| formula | space group | functional | formation energy [eV/atom] | expt. |
|---|---|---|---|---|
| orthorhombic ordered Sn0.5Ge0.5S | Pmc21, no. 26 | r2SCAN+rVV10 | -0.4 | - |
| rhombohedral TlIBr2 | R-3m, no. 166 | r2SCAN+rVV10 | -0.4 | - |
| defect chalcopyrite HgGa2Se4 | I-4 | r2SCAN+rVV10 | -0.6 | - |
| hexagonal Ir3V | P63/mmc, no. 194 | GGA-PBE | -0.5 | - |
| monoclinic VNaN2 | C2/c, no. 15 | r2SCAN+rVV10 | -0.7 | - |
| high-temperature Ti3Na2Cl8 | - | r2SCAN+U+rVV10 | -1.9 | - |
| tetragonal Ta5Ge3 | I4/mcm, no. 140 | r²SCAN | -0.4 | - |
| LaNiPt4 | P-6m2 | r²SCAN | -0.8 | - |
| monoclinic CoFeP3S | P21, no. 4 | r²SCAN | -0.5 | - |
| YNBr | C2/m | r2SCAN+rVV10 | -1.8 | - |
| monoclinic Mn5Cl8 | C2/m, no. 12 | r2SCAN+U+rVV10 | -1.4 | - |
| monoclinic CaSi2O5 | - | HSE | -3.0 | CaSi2O5 (P-1): formation enthalpy -2483 kJ/mol (by high-temperature oxide melt calorimetry) |
| orthorhombic CdCa2As2 | Cmc21, no. 36 | HSE | -1.0 | - |
| PdCuAuZn | P4/nmm | r²SCAN | -0.3 | - |
| Fe4Rh5 | P4/mmm | r²SCAN | -0.2 | - |
| monoclinic Ag2Cs4Te3 | C2/c, no. 15 | r²SCAN | -0.9 | - |
| ZrMoTe2S2 | P3m1 | r²SCAN | -1.0 | - |
| glaserite-type V2ErK3O8 | P-3m1, no. 164 | r2SCAN+rVV10 | -2.9 | - |
| FeVF8 | P21 | r2SCAN+U | -2.7 | - |
| hexagonal ReW3C3 | P63mc, no. 186 | r2SCAN+rVV10 | -0.1 | - |
| beta-SrCN2 | R-3m, no. 166 | r²SCAN | -1.0 | SrCN2 (phase not stated): formation enthalpy -72.5 kcal/mol (298 K) |
| orthorhombic Sn3CuY3Li2 | Amm2, no. 38 | r²SCAN | -0.7 | - |
| Li3As | P63/mmc | GGA-PBE | -0.7 | formation enthalpy -340 kJ/mol |
| monoclinic Na2SrCoP2O8 | P21/c, no. 14 | r2SCAN+U | -2.6 | - |
| hexagonal CuMnAs | P-62m, no. 189 | r²SCAN | -0.2 | - |
| BaSrRu2O6 | Pmma | r²SCAN | -2.0 | - |
| cubic NbScSrBaO6 | F-43m, no. 216 | HSE | -3.2 | - |
| monoclinic VMnF8 | C2/m, no. 12 | r2SCAN+U | -2.7 | - |
| triclinic CoNaS2 | P-1, no. 2 | r²SCAN | -0.7 | - |
| sulvanite-type VCu3Se4 | - | GGA-PBE | -0.3 | - |
| trigonal Hf2ScCl7 | P312, no. 149 | r2SCAN+rVV10 | -2.1 | - |
| Na2CuCdF7 | Imma | HSE | -2.3 | - |